First-principles data

At the rMS-RPBEl level, CaPt3Si2 (space group P6/mmm) (on the lattice of CaNi3Si2) shows a density of states within about 0.2 eV of the Fermi level of 0.333 states/eV per atom.
According to SevenNet-l3i5 (machine-learned potential), Tl$_2$AgSb (space group Amm2, #38) (at 0.5 gigapascals) has a volume of 29.5 Å³ per atom.
According to DFT-HSE06, Fe3Pt2PdNi6 (space group Pmm2) (remark: doubtful: it includes the strain energy of another functional's geometry) has an energy of formation of -0.34 eV per atom.
At the HSE06+D3(BJ) level, Sn$_5$S$_2$Se$_4$Te$_4$ (space group P3m1, #156) shows a theoretical band gap of 0.00 eV.
At the PET-OMat-S+D3(BJ) (machine-learned potential) level, SrCl$_2$ (space group R$\bar{3}$m, #166) shows a volume of 30.1 Å³ per atom. As measured, SrCl2 (Fm-3m) has a volume of 28.23 Å³/atom (diffraction).
At the SG4 level, Ba$_2$Pb$_4$HfO$_8$ (space group I4/mmm, #139) (at 9 gigapascals) shows a volume of 17.0 Å³ per atom.
At the DFT-r2SCAN level, MoInO$_4$ (space group P$\bar{3}$m1, #164) shows a hole mass (harmonic mean over directions) of 2.463 m_e.
According to HSEsol, Sc$_7$P$_3$ (space group P6$_3$mc, #186) has a theoretical band gap of 0.00 eV.
According to DFT-r2SCAN, Co$_3$P$_2$O$_8$ (space group Cmce, #64) has a density of states within about 0.4 eV of the Fermi level of 0.339 states/eV per atom, a spin polarisation near the Fermi level of -99.94 % and a largest spin moment on one atom of 2.703 μB. In the lab, Co3P2O8 (P21/c) shows an ordered moment of 3.77 μB (single crystal, for Co, 4.2 K, single-crystal neutron diffraction).
According to DFT-HSE06, Mg2PbHg4Se7 (space group R3m) (at 1 GPa) has a lattice constant a of 4.316 Å, a lattice constant c of 76.16 Å, a density of 6.532 g/cm³, a mean distance to the nearest neighbour of 2.637 Å, a shortest distance from Pb to its first shell of neighbours of 2.868 Å and a longest distance from Pb to its first shell of neighbours of 3.113 Å.
At the DFT-r2SCAN level, GeBi3O7 (space group C2221) (on the lattice of SnBi3O7) (remark: doubtful: the average over energy may be far from the value at the Fermi level itself, and can even change the other way) shows a density of states within about 0.4 eV of the Fermi level of 0.304 states/eV per atom.
At the DFT-HSE06 level, Cu$_4$In$_2$Al$_2$S$_6$TeSe (space group P1, #1) (at 1 gigapascals) shows a theoretical smallest direct gap of 1.870 eV.
At the SevenNet-0 (machine-learned potential) level, TaRuNi$_4$ (space group F$\bar{4}$3m, #216) shows a lowest optical phonon at the zone centre (negative if imaginary) of 32.89 cm⁻¹.
At the PET-OMAD-S (machine-learned potential) level, Mg$_2$Ti$_4$CN (space group P$\bar{3}$m1, #164) (remark: without LO-TO splitting) shows a top optical phonon of 681 cm⁻¹.
According to DFT-HSE06, monoclinic Cu$_2$SiS$_3$ (+1.8% [100]/[010] shear strain) has a mean distance to the nearest neighbour of 2.178 Å, a shortest distance from Si to its first shell of neighbours of 2.089 Å and a longest distance from Si to its first shell of neighbours of 2.237 Å.
According to DFT-HSE06, Sr$_3$CdO$_4$ (space group Pm$\bar{3}$m, #221) has a theoretical band gap of 1.86 eV.
According to r²SCANh, Cd$_6$BeS$_3$Te$_4$ (space group R3m, #160) (at 8 gigapascals) has a theoretical smallest direct gap of 1.060 eV.
At the DFT-r2SCAN level, Cu$_2$CdSnS$_2$Se$_2$ (space group C2, #5) shows a volume of 22.8 Å³ per atom.
At the HSE03 level, ZrTiV$_3$Fe (space group R3m, #160) shows a volume of 14.7 Å³ per atom.
At the PET-MAD-S 1.6 (machine-learned potential) level, Ru$_6$Al$_5$Pb (space group Cmmm, #65) shows a volume of 14.1 Å³ per atom.
At the MGGAC level, CrRh$_2$Ni$_9$ (space group P4/mmm, #123) shows a net moment of 0.91 μB per atom.
According to M06-SX, CdGaSbSe (space group R3m, #160) has a theoretical band gap of 0.94 eV.
At the DFT-PBEsol level, CdSiO$_3$ (space group P2$_1$/c, #14) (-2% uniaxial strain parallel to [010]) shows a longest distance from O to its first shell of neighbours of 1.664 Å and a mean transverse strain of 0.723 %.
According to PBEsol+D3(BJ), Au$_2$InSb (space group P4/mmm, #123) has a volume of 21.6 Å³ per atom.
At the DFT-PBEsol level, Be$_4$Mg$_2$SeTe$_5$ (space group Cm, #8) (remark: doubtful) shows a mean electron mass of 0.38 electron masses.
According to HSE06+D3, C$_3$H$_{12}$GaN (space group R3m, #160) (at 8 gigapascals) has a theoretical band gap of 6.52 eV.
At the vdW-DF level, Mn$_2$HgS$_2$Te (space group Imm2, #44) (remark: not the ground state; doubtful: it includes the strain energy of another functional's geometry) shows an energy of formation of -0.43 eV per atom.
According to DFT-HSE06, Ni$_2$SiO$_4$ (space group Fd$\bar{3}$m, #227) (at 10 gigapascals) has a volume of 8.9 Å³ per atom. When Ni2SiO4 (Fd-3m) at ambient pressure is measured, the volume is 9.30 Å³/atom (293 K, diffraction).
At the PBEsol+DMFT level, La$_3$Ni$_2$O$_6$ (space group I4/mmm, #139) shows a largest lasting moment of a d shell in the paramagnet of 1.415 μB and a largest instantaneous moment of a d shell of 1.617 μB.
According to DFT-PBEsol, ZrTaNb (space group P3m1, #156) (-2.4% isotropic strain within the (0001) plane) has a density of states within about 0.2 eV of the Fermi level of 1.277 states/eV per atom, a mean Fermi velocity of 3.138 10⁵ m/s, an energy relative to the unstrained cell of 14.93 meV/atom and a mean in-plane stress, positive in tension of -5.181 GPa.
According to DFT-r2SCAN, CuAuInAlTe$_4$ (space group I$\bar{4}$, #82) (+0.8% isotropic strain within the (110) plane) has a theoretical band gap of 0.24 eV.
At the DFT-r2SCAN level, VMoSiC$_3$ (space group P3m1, #156) shows an energy of formation of 0.10 eV per atom.